First-principles data

We ran r²SCAN on manganoquadratite (AgAsMnS3) and found that its bulk modulus B0 is 49 GPa. We ran r²SCAN on Ca2P3Pt7Zn (I-4m2) and found that its bulk modulus B0 is 166 GPa. When P2SSnTi4 (P-6m2) is calculated with r²SCAN, the bulk modulus B0 is 122 GPa. We ran r²SCAN+U on Mo2NO5Sr2 (Pmmm) and found that its bulk modulus B0 is 186 GPa. We ran r²SCAN+rVV10 on C6H11NO (C2/c) and found that its bulk modulus B0 is 12 GPa. When BiCuS2 (Pnma) is calculated with r²SCAN+rVV10, the bulk modulus B0 is 61 GPa. We ran r²SCAN+rVV10 on RbTlSiS3 (C2/m) and found that its bulk modulus B0 is 21 GPa. When B2Ir (Pmmn) is calculated with r²SCAN, the bulk modulus B0 is 291 GPa. We ran r²SCAN on As4Ni3PdTiZr2 (Pm) and found that its bulk modulus B0 is 140 GPa. When Ir4MgSc (F-43m) is calculated with r²SCAN, the bulk modulus B0 is 224 GPa. We ran r²SCAN on Au4MgScZn2 (R-3m) and found that its bulk modulus B0 is 115 GPa. When Sr2Cu3O4Br2 (I4/mmm) is calculated with r²SCAN, the bulk modulus B0 is 63 GPa. When Ag2FeGeS4 (I-42m) is calculated with r²SCAN, the bulk modulus B0 is 65 GPa. When CoHf6P2 (P-62m) is calculated with r²SCAN, the bulk modulus B0 is 152 GPa. When AgBr6Cs2Y (Fm-3m) is calculated with r²SCAN+rVV10, the bulk modulus B0 is 28 GPa. When C16H14CuIN2S3 (P-1) is calculated with r²SCAN+rVV10, the bulk modulus B0 is 12 GPa. We ran r²SCAN on Au6GaSn (R-3) and found that its bulk modulus B0 is 106 GPa. When MgO6Sb2 (P42/mnm) is calculated with r²SCAN, the bulk modulus B0 is 187 GPa. When Ge4Ni4Sc2Y (Immm) is calculated with r²SCAN, the bulk modulus B0 is 135 GPa. When CaGa2LaPd5 (P4/mmm) is calculated with r²SCAN, the bulk modulus B0 is 101 GPa. When O11Sr3Te4 (P-1) is calculated with r²SCAN, the bulk modulus B0 is 40 GPa. We ran r²SCAN on Cu2NiSi (I-4m2) and found that its bulk modulus B0 is 192 GPa. When Ba3SrAs2N (Immm) is calculated with r²SCAN+rVV10, the bulk modulus B0 is 40 GPa. When C2H3BF4LiN (P21/c) is calculated with r²SCAN+rVV10, the bulk modulus B0 is 13 GPa. When Ba2Pt6AlAs (R-3m) is calculated with r²SCAN, the bulk modulus B0 is 113 GPa. When Cd2H2O6S (C2/c) is calculated with r²SCAN, the bulk modulus B0 is 73 GPa. When K2(HCO3)F·H2O (P21/m) is calculated with r²SCAN, the bulk modulus B0 is 28 GPa. When Al5AuSc6 (Cmmm) is calculated with r²SCAN, the bulk modulus B0 is 86 GPa. When MnPtAl (P63/mmc) is calculated with r²SCAN, the bulk modulus B0 is 153 GPa. When HfCuZn (P-6m2) is calculated with r²SCAN, the bulk modulus B0 is 125 GPa. We ran r²SCAN on C3LiN3O3Sr (C2/c) and found that its bulk modulus B0 is 65 GPa. When ReO3-type F3Sc is calculated with r²SCAN, the bulk modulus B0 is 99 GPa. Experimentally, it has a bulk modulus of 60 GPa (powder, high-pressure diffraction in silicone oil).